Computed values

LiNbO3-type MgTiO3 in R3c / r²SCAN / static k value: 21.9 [observed: MgTiO3 (R-3): static permittivity = 17 (ceramic, at 1 MHz)]
La2 Pb3 Pt1 in Imm2 / LDA / near-Fermi-level density of states (DOS, window half-width ≈ 0.2 eV): 0.628 states/eV per atom
β-SrCN2 in R-3m / LDA / volume: 16.2 Å3/atom [observed: volume = 17.12 Å³/atom (293 K, diffraction)]
Cr5 Ga2 Zr1 in P-4m2 / r²SCAN / wavenumber of the lowest-lying optical phonon at the Brillouin zone centre (negative if imaginary): 126.1 cm^-1